Calculated properties

crystal & space group & case & functional & remark & result & lab value \\
\hline
sphalerite (zinc sulphide) & - & -3% axial strain in the [001] direction & PET-OMat-S (machine-learned potential) & - & ΔE vs. the undeformed cell 3.047 meV per atom; σ_uniaxial (tensile > 0) -1.611 GPa & - \\
1T-tantalum diselenide & P-3m1, trigonal & - & BEEF-vdW & - & atomic volume 23.7 Å^3/atom & TaSe2 (P63/mmc): volume = 21.58 Å³/atom (diffraction) \\
NiPd3Ag & C2/c & - & r2SCAN+rVV10 & - & DOS near EF (about ±0.4 eV) 0.804 states/eV per atom; spin polarisation near the Fermi level -40.97 %; largest local spin magnetic moment μ_spin 1.156 Bohr magnetons & - \\
GaAlPdRu & Pmmm, orthorhombic & - & DFT-LDA & doubtful: it includes the strain energy of another functional's geometry & formation energy from the elements -0.68 eV per atom & - \\
VCu3S2Te2 & Cmm2, orthorhombic & - & r²SCAN & - & wavenumber of the lowest-lying optical phonon at the Brillouin zone centre (negative if imaginary) 71.26 1/cm; direction-averaged lattice contribution to the thermal conductivity at 300 K 7.833 W/(m K); isotropic average of the lattice thermal conductivity tensor at 300 K in the absence of isotopic disorder 8.052 W/(m K) & - \\
TiSi5C6 & P3m1, trigonal & - & r²SCAN & - & formation energy from the elements -0.31 eV per atom & - \\
Na4Fr4Te3Se & I4mm, tetragonal & - & r²SCAN & - & ρ_calc 4.977 g/cm^3; mean NN distance 3.350 angstrom; a 7.485 angstrom; c-axis lattice parameter 17.22 angstrom; average nearest-neighbor distance around Te (CN = 4) 3.162 angstrom; average nearest-neighbor distance around Se (CN = 4) 2.991 angstrom & - \\
CoTeI & Pmmn & +0.8% uniaxial strain along [100] & SCAN & - & DOS near EF (about ±0.2 eV) 0.308 states/eV per atom & - \\
GaNb2PbSb2 & P-4m2, tetragonal & - & rev-vdW-DF2 & - & DOS near EF (about ±0.2 eV) 0.431 states/eV per atom & - \\
WNi3Mg2 & P4/mmm & - & r²SCAN & - & atomic volume 13.4 Å^3/atom & - \\
Ba4PbO5 & I4 & +2% biaxial strain in the (001) plane & PET-OMat-S (machine-learned potential) & - & ΔE vs. the undeformed cell 6.392 meV per atom; mean in-plane normal stress in the tension-positive convention 2.261 GPa & - \\
HfZr2Pd & P4/mmm & - & BEEF-vdW & - & calculated Eg 0.00 eV & - \\
CuSrBaLiO4 & Pmmm, orthorhombic & - & HSEsol & - & bulk modulus 102 GPa & - \\
SnSr2SiGe & Pm, monoclinic & - & r²SCAN & - & DOS near EF (about ±0.4 eV) 0.337 states/eV per atom; maximum phonon frequency at Γ (simulation cell) 346.8 1/cm; mixing energy relative to Sr2SnGe2 and Sr2SnSi2 in the Cmmm structure 0.306 meV per atom & - \\
SnZnLiNaSe4 & Pc, monoclinic & - & GGA-PBEsol & - & formation energy from the elements -0.74 eV per atom & - \\
SnIn2TeO8 & Cmmm, orthorhombic & - & GGA-PBEsol & - & mh* (harmonic average over directions) 1.509 m₀; G_Hill 71.70 GPa; E_VRH 188.3 GPa; Hill-averaged Poisson ratio 0.313; longitudinal wave speed cL in a polycrystal 6.269 km/s & - \\
beta-cristobalite-type germania & I-42d, tetragonal & - & GW (G₀W₀@r2SCAN) & - & calculated Eg 6.86 eV & GeO2 (rutile, P42/mnm): optical gap = 5.35 eV (direct-allowed transition) \\
Ga2Al2NP3 & C2 & - & DD-RSH-CAM & - & calculated minimum vertical band gap 1.792 eV & - \\
O (oxygen) & Cmcm, orthorhombic & under 6 GPa pressure & rVV10 & - & calculated minimum vertical band gap 0.726 eV & - \\
Ga4InAs2Sb3 & R3m, rhombohedral & - & PET-OMat-S (machine-learned potential) & - & wavenumber of the lowest-lying optical phonon at the Brillouin zone centre (negative if imaginary) 31.68 1/cm & - \\
zinc-blende CdS & F-43m & +1% uniaxial strain along [110] & r²SCAN & - & atomic volume 25.5 Å^3/atom & unstrained CdS (F-43m): volume = 24.81 Å³/atom (diffraction) \\
InPt2Zn & Pmm2, orthorhombic & - & DFT-LDA & - & atomic volume 15.5 Å^3/atom & - \\
LaMg4Si3 & P4/mmm, tetragonal & in the unit cell of Mg4LaGa3 & r²SCAN & - & mean NN distance 2.758 angstrom; mean first-shell distance ⟨R⟩ for the Si site 2.703 angstrom & - \\
NiTi3N & Cmcm, orthorhombic & - & GGA-PBEsol & without LO-TO splitting & highest-frequency Γ mode without LO–TO splitting 595 1/cm & - \\